Simulation summary

Within DFT-r2SCAN, a Hf substitutional on Mo (site 1 of 2) in molybdenum mononitride (P31c, trigonal) (substituted fraction x = 1/24) is found to have an average DOS within approximately ±0.4 eV of the Fermi level of 0.382 states/eV per atom. Within AM05, a Sr substitutional on Ti in titanium disulfide (I41/amd, tetragonal) (substituted fraction x = 1/8) is found to have a max. atomic spin moment ms of 0.000 μ_B. ordered CsCl0.75Br0.25 (I4/mmm, tetragonal) was studied in DFT-PBEsol, where its lowest ω_opt(Γ) (< 0 if imaginary) equals 27.33 1/cm. Y2Mg(001) (Cmcm, orthorhombic) (film thickness 5.4 Å) was studied in DFT-r2SCAN, where its average DOS within approximately ±0.2 eV of the Fermi level equals 1.245 states/eV per atom. RhIr2 (I4/mmm, tetragonal) was studied in MACE-MPA-0 (machine-learned potential), where its average volume per atom equals 14.3 Å3/atom. beryllium oxide(110) (F-43m, cubic) (film thickness 5.4 Å) was studied in DFT-PBEsol, where its valence band maximum below the vacuum level equals 7.25 eV. Within DFT-r2SCAN, beryllium diphosphide (P41212, tetragonal) is found to have an average volume per atom of 16.4 Å3/atom. A film, in (010) orientation, of SnTa5 (approx. thickness: 14 Å, orientation: {110} (parent cubic basis), substitution: V for outermost Ta) was studied in DFT-HSE06, where its calculated energy band gap equals 0.00 eV. Within DFT-r2SCAN, SnPd2Ca(10-10) (P63/mmc, hexagonal) (film thickness 7.9 Å) is found to have a mean distance to the closest neighbouring atom of 2.713 Å, a z_max − z_min of the slab's atomic positions of 6.155 Å and a shortest nearest-neighbor distance of 2.612 Å. A Cd substitutional on In (site 7 of 7) in In7AsSb6 (Cm, monoclinic) (substituted fraction x = 1/21) was studied in DFT (LDA), where its average DOS within approximately ±0.4 eV of the Fermi level equals 0.147 states/eV per atom. Within DFT-r2SCAN, GaInLaCa(110) (F-43m, cubic) (film thickness 8.0 Å) (remark: doubtful: the cell's symmetry or starting geometry may have kept it from a lower structure) is found to have an E_vac − EF of 3.46 eV. Within TASK, a B substitutional on Fe in R-phase bismuth ferrite (substituted fraction x = 1/8) is found to have a net magnetic moment of the simulation cell (spin only) of 5 μ_B and a max. atomic spin moment ms of 4.136 μ_B. Within PET-OMAD-S (machine-learned potential), the (11-20) surface of Mg4Pd2GaAl (P-6m2) (4.4 Å film) is found to have a surface energy σ of 1.04 J m⁻². Experimentally, MgB2 (P6/mmm) has a volume of 9.68 Å³/atom (diffraction). hexagonal magnesium diboride was studied in DFT-r2SCAN, where its average volume per atom equals 9.5 Å3/atom. D019 Ir3W(0001) (film thickness 6.6 Å) was studied in DFT-r2SCAN, where its E_vac − EF equals 5.45 eV. Ga2Mo2C (P63/mmc, hexagonal) was studied in DFT-HSE06, where its formation energy equals -0.19 eV/atom.